We ran DFT (PBE) on Co1 Fe8 Ge2 Tm1 (I4_1/amd) and found that its lattice constant a is 10.06 Å and its lattice constant c is 6.287 Å.
We ran HSEsol on scandium tantalate (P-4m2) (at a pressure of 6 GPa) and found that its theoretical smallest direct gap is 4.410 eV.
When 1T-platinum diselenide (P-3m1) (-1% equibiaxial strain in (0001)) is calculated with PBE+D3(BJ) (remark: without LO-TO splitting), the highest zone-center phonon is 219 cm⁻¹.
When zinc-blende copper(I) iodide (initialized as B3 (zinc blende)) is calculated with vdW-DF-cx, the theoretical band gap is 1.16 eV. As measured, it has a band gap of 3.12 eV (zincblende, direct, T up to about 10 K).
When 1T-hafnium diselenide (under +2.4% shear between [11-20] and [0001]) is calculated with PBE0, the theoretical band gap is 1.59 eV. Measurements on unstrained HfSe2 (P-3m1) find a band gap of 1.1 eV.
When Cd1 Mg1 O6 Sn2 (R3) is calculated with DFT (PBE), the hole mass (harmonic mean over directions) is 2.349 m_e.
When F2 H1 Li1 (R-3m) is calculated with DFT (PBE) (remark: without LO-TO splitting), the highest zone-center phonon is 1766 cm⁻¹.
We ran PET-OMat-S (machine-learned potential) on zircon-type LuVO4 (I41/amd) and found that its volume is 13.1 Å³ per atom. Measurements on it find a volume of 12.80 Å³/atom (298 K, diffraction).
We ran DFT (PBE) on Fe1 Hf1 P1 (Pnma) and found that its largest spin moment on one atom is 0.000 μB.
When vacancy-ordered double perovskite Cs2TeCl6 (Fm-3m) is calculated with DFT (PBEsol), the static dielectric constant is 7.6.
We ran PET-MAD-S 1.6 (machine-learned potential) on Ca1 P2 Zn2 (P-3m1) and found that its formation energy is -0.86 eV per atom.
When sodalite-type magnesium oxide (-1% equibiaxial strain in (001)) is calculated with LDA (VWN), the theoretical smallest direct gap is 2.719 eV. Experimentally, unstrained MgO (magnesia, Fm-3m) has a band gap of 7.8 eV.